DFT results

According to HSE12, 1T-NbS2 has a calculated band-gap energy of 0.00 eV. In the lab, NbS2 (P63/mmc) shows a band gap of 0 eV (a metal, no gap).
At the GGA-PBEsol level, Fe substituting for Rh in Rb2K2RhO4 (space group C2/m) (1 in 4) shows a net magnetic moment of the simulation cell (spin only) of 13 Bohr magnetons and a highest spin moment of any atom of 2.731 Bohr magnetons.
According to HSE, Se replacing O in tetragonal Mg2SiO4 (space group I-42d, tetragonal) (substitution level 1/24) has a lattice constant a of 7.050 Å, a lattice parameter c of 6.587 Å, a mean separation between the doped site and its nearest neighbour (NN) of 2.224 Å and a ΔV_atom/V_atom of 4.032 %.
According to MACE-MPA-0 (machine-learned potential), tetragonal PbHg3Se4 (space group I-42m, tetragonal) has a ΔHf of -0.24 eV/atom.
At the r²SCAN level, Sr2ZnTeO6 (space group C2/m) shows a lattice constant a of 9.710 Å, a cell parameter along the b axis of 5.612 Å and a lattice parameter c of 5.671 Å. Experimentally, Sr2ZnTeO6 (C2/m) has b = 5.62 Å (room-temperature powder XRD, on the paper's own axes).
According to r²SCAN, Mn replacing Ru (site 4 of 4) in hexagonal Ru7Rh (space group P-6m2, hexagonal) (14.3% Mn substitution) has a DOS near EF (about ±0.4 eV) of 0.927 states/eV per atom.
According to HSE, NbO2 (space group Cmcm) has a calculated band-gap energy of 0.00 eV. In the lab, NbO2 (I41/a) shows a band gap of 0.88 eV.
At the HSE level, the tetragonal La2Sc2Sb2P(1 0 0) surface (space group I4/mmm, tetragonal) (12.0 Å thick film) shows a DOS near EF (about ±0.2 eV) of 0.728 states/eV per atom.
According to LDA, a neutral Zr interstitial in orthorhombic Zr5Ge2Sb (space group Fmmm, orthorhombic) (32-atom cell, chemical potentials of the pure elements) (remark: doubtful: it includes the strain energy of another functional's geometry) has a formation energy of 2.96 eV.
According to GGA-PBEsol, Sb replacing Te in orthorhombic Cd4Se3Te (space group Amm2, orthorhombic) (substitution level 1/4) has an energy of substitution of 1.57 eV.
At the TM level, a (001) film of HfTaSi (about 7 Å thick (on the ordered crystal's own axes)) shows an E_vac − EF of 3.30 eV.
At the GGA-PBEsol level, the rhombohedral CdHg3ZnTe5(11-20) surface (space group R3m, rhombohedral) (4.5 Å thick film) shows a conduction band minimum below the vacuum level of 3.55 eV.